| Compound | Space group | System | Theory | Calculated band-gap energy [eV] | measured |
|---|---|---|---|---|---|
| Ca3Cu2O4Cl2 | I4/mmm | - | r²SCAN | 0.00 | band gap 1.4 eV (single crystal, 77 K, scanning tunnelling spectroscopy) |
| ordered Sn0.5Si0.5O2 | P-42_1m, no. 113 | (1 0 0) facet, 9.1 Å thick | PBE0@PBE | 4.60 | - |
| Zn2AsBr | R3m | (11-20) surface, 8.1 Å film | WC | 1.22 | - |
| Na4K4Si3GeAs8 | C2, no. 5 | - | HSE06@PBE | 1.46 | - |
| Ga2AlP2As | P3m1 | (11-20) surface, 4.0 Å film | PBE | 1.92 | - |
| SnGeSb4Te8 | C2/m, no. 12 | sheet, 2 layers thick | HSE06@PBE | 0.59 | - |
| In2GaSc3N6 (indium gallium scandium nitride) | P31m, no. 157 | - | PBE | 1.52 | - |
| rock-salt InN | Fm-3m, no. 225 | (1 1 0) facet, 4.9 Å thick | PBEsol | 0.00 | bulk InN (P63mc): band gap 0.7 eV (300 K, direct) |
| SnZrSi2SO7 | Cm, no. 8 | - | LDA | 1.48 | - |
| Bi2Te3 (bismuth telluride) | - | sheet | PBE+D3(BJ) | 0.93 | - |
| Cu2InAlO4 | P-3m1 | - | PBEsol | 0.71 | - |
| ordered Sc0.6Al0.4N | C2/m, no. 12 | (1 0 0) facet, 13.9 Å thick | HSE06+D3(BJ) | 2.06 | - |